Computed values

We ran PBE0@PBE on HfZr2SiO8 in I-4 and found that its computed largest E$_{g}$ near the Fermi energy is 6.938 eV and its computed gap between the highest occupied and lowest unoccupied levels is 6.938 eV.

In experiments on SiC (F-43m), the formation enthalpy is -65.3 kJ/mol (cubic, beta, 298.15 K). When zinc-blende SiC is calculated with PBE+D3(BJ) (remark: doubtful: it includes the strain energy of another functional's geometry), the formation enthalpy is -0.32 eV per atom.

We ran PBE0@PBE on the (010) surface plane of AlGaInAs$_{3}$ in Imm2 (4.2 Å thick film) and found that its ionisation energy is 5.99 eV.

When WNb in Cmmm is calculated with PBE, the DOS within ~0.2 eV of E$_{F}$ is 0.567 states/eV per atom and the avg. Fermi velocity v$_{F}$ is 8.188 10⁵ m/s.

We ran r²SCAN on As substituting for P (3-fold site) in Au$_{2}$P$_{3}$ in C2/m (substitution level 1/18) and found that its energy of substitution is 0.11 eV.

We ran WC on SnGeO4 in Pmmm and found that its formation enthalpy is -1.51 eV per atom.

We ran revPBE+D3(BJ) on Al substituting for Si in Ge$_{3}$Si$_{3}$N$_{8}$ in P$\bar{6}$ (substitution level 1/6) and found that its computed largest E$_{g}$ near the Fermi energy is 3.199 eV and its computed gap between the highest occupied and lowest unoccupied levels is 0.000 eV.

In the lab, GaSe (P-6m2) shows an ionisation energy of 5.4 eV (ultraviolet photoemission in ultrahigh vacuum). We ran r2SCAN+D3(BJ) on a sheet of delta-GaSe in P63mc (3 layers) and found that its ionisation energy is 5.56 eV.

When an atomically thin sheet of Sn$_{3}$GeS$_{8}$ in P2/m (1L) is calculated with PBE0@PBE, the computed minimum direct band gap is 2.793 eV.

When the (010) surface plane of HfY$_{2}$SiO$_{7}$ in Cm (13.8 Å thick film) is calculated with PBE, the EA is 1.68 eV.

When Hg$_{2}$Cd$_{3}$S$_{4}$Se in R3m is calculated with PBE, the computed gap between the highest occupied and lowest unoccupied levels is 0.045 eV.

In the lab, the (110) surface of GaAs (F-43m) shows a surface energy of 0.73 J/m² (single crystal, (110) face, indentation bend fracture). We ran PBE+D3(BJ) on the (110) surface of zinc-blende GaAs in F-43m (16.3 Å film) (remark: doubtful: it includes the strain energy of another functional's geometry) and found that its specific surface energy is 0.82 J/m².

We ran PBE on a (11$\bar{2}$0) slab of AlBN$_{2}$ (around 9 Å thick, {110} surface in the parent cubic setting, substitutional P on the outermost N sites) and found that its EA is 3.58 eV.

When Ga substituting for Ge in ZnGeCSe in I2$_{1}$2$_{1}$2$_{1}$ (+3% biaxial strain in the (100) plane (indexed on the ordered cell), 12.5% Ga doping) is calculated with PBEsol, the cell parameter a is 4.741 Å, the b is 5.256 Å, the length of lattice vector c is 10.92 Å and the relative change in mean atomic volume is -0.149 %.

When C substituting for N (site 2 of 3) in InSc$_{3}$N$_{4}$ in Fmmm (substitution level 1/16) is calculated with PBE (remark: doubtful), the total spin magnetic moment of the cell is 0.185 Bohr magnetons and the largest single-site spin moment (m$_{max}$) is 0.067 Bohr magnetons.

Experiment gives ZnTe (F-43m) a band gap of 2.26 eV (bulk). When ZnTe in P6$_{3}$mc is calculated with PBE+D4, the computed minimum direct band gap is 1.357 eV.